Calculated properties

Calculations on Sc2GaN3 (#156) (at the lattice parameters of In2GaN3) with MACE-MPA-0 (machine-learned potential) yield a G_Hill of 49.63 GPa, a Young's modulus E in the Hill approximation of 126.4 GPa, a stiffness matrix element C11 of 174.2 GPa, a stiffness matrix element C12 of 64.69 GPa, a stiffness matrix element C13 of 55.51 GPa and a stiffness matrix element C33 of 143.8 GPa. With DFT (LDA), we obtain for YSc2N3 (#63) (-0.75% strain applied along the [010] axis) an electron band mass of 0.35 m0. Calculations on Pt2Au2CdGe (P-6m2) (at 4.5 GPa) with DFT-PBE yield a density of states within about 0.2 eV of the Fermi energy of 0.390 states/eV per atom. Calculations on SiC (P-6m2) (+1% uniaxial strain along [1-100]) with rev-vdW-DF2 (remark: without LO-TO splitting) yield a highest Γ-point phonon frequency of 986 cm-1. Experiment gives unstrained SiC (3-layer polytype, F-43m) a highest zone-centre phonon of 795 cm⁻¹ (Raman). Calculations on an ultrathin sheet of As2Se3 with DFT-PBEsol yield an electron affinity (EA) of 3.82 eV. Calculations on wurtzite BN (external pressure of 8 GPa) with DFT-PBE yield a static dielectric constant κ of 6.7. Experimentally, BN (phase not stated) at ambient pressure has a static permittivity of 7.1. Calculations on V2TaTiC4 (P2/c) (+1.5% biaxial strain in the (100) plane, other dimensions held) with DFT-PBE (remark: doubtful) yield a strain energy per atom of 9.495 meV per atom. With DFT (LDA), we obtain for C14 TiZn2 (P63/mmc) a magnetic moment of 0.33 Bohr magnetons per atom. Calculations on Hf3VCN3 (#38) with WC yield a density of states within about 0.2 eV of the Fermi energy of 0.378 states/eV per atom, a spin polarisation in the vicinity of the Fermi level of 10.64 % and a largest on-site spin moment of 0.740 Bohr magnetons. With GFN1-xTB (tight binding), we obtain for GeSi2N4 (#6) ((001)-plane biaxial strain: +1.5%) an electron band mass of 0.84 m0. Calculations on Eu2HgAl (#225) with PET-OMat-S (machine-learned potential) yield an average volume per atom of 28.6 Å³/atom. Calculations on LiAuB2C2 (#44) with DFT-PBEsol yield a ΔEf of 0.09 eV/atom. Calculations on ordered RbCl0.6Br0.4 (#71) ((001)-plane biaxial strain: +1%) with MACE-MPA-0 (machine-learned potential) yield a strain energy per atom of 0.501 meV per atom and a half-trace of the in-plane stress tensor (compression negative) of 0.204 GPa. Calculations on Hf4Al2CN (#164) with SevenNet-l3i5 (machine-learned potential) (remark: without LO-TO splitting) yield a highest Γ-point phonon frequency of 531 cm-1. With PBE+D3(BJ), we obtain for ordered CdS0.5Se0.5 (#156) a lowest ω_opt(Γ) (< 0 if imaginary) of 19.69 cm-1. With DFT-PBEsol, we obtain for VPtSi (#216) a density of states within about 0.2 eV of the Fermi energy of 0.820 states/eV per atom, an average band velocity magnitude at EF of 1.622 10⁵ m/s, a spin polarisation in the vicinity of the Fermi level of 99.00 % and a largest on-site spin moment of 0.992 Bohr magnetons. With MACE-MPA-0 (machine-learned potential), we obtain for HfSiO4 (#4) a ΔEf of -3.17 eV/atom. Experiment gives HfSiO4 (hafnon (zircon structure), I41/amd) a formation enthalpy of -3.5422 eV/atom (298 K, drop solution calorimetry). With DFT (LDA), we obtain for Ni3Si (#221) an average band velocity magnitude at EF of 1.696 10⁵ m/s. Calculations on ordered Ga0.25Al0.75N (#115) with DFT-r2SCAN yield an electron band mass of 0.38 m0. Calculations on InGaAlSb3 (#156) with PET-MAD-S 1.6 (machine-learned potential) yield a G_Hill of 24.00 GPa, a Young's modulus E in the Hill approximation of 61.44 GPa, a stiffness matrix element C11 of 82.23 GPa, a stiffness matrix element C12 of 29.92 GPa, a stiffness matrix element C13 of 25.75 GPa and a stiffness matrix element C33 of 92.19 GPa. With AM05, we obtain for GaInAl2N4 (#123) (external pressure of 4 GPa) a computed band gap Eg of 1.11 eV. Calculations on Fe4Ni (#166) with DFT-PBEsol yield a magnetic moment of 2.21 Bohr magnetons per atom. As measured, Fe0.8Ni0.2 (alloy) has a saturation moment per atom of 2.22 μB. Calculations on ordered Sn0.5Ge0.5Te (#123) ((100)-plane biaxial strain: +2%) with PET-OMat-S (machine-learned potential) yield a lowest ω_opt(Γ) (< 0 if imaginary) of -113.1 cm-1. Calculations on AgCuAsS3 (#9) with MACE-MPA-0 (machine-learned potential) yield an average volume per atom of 20.9 Å³/atom.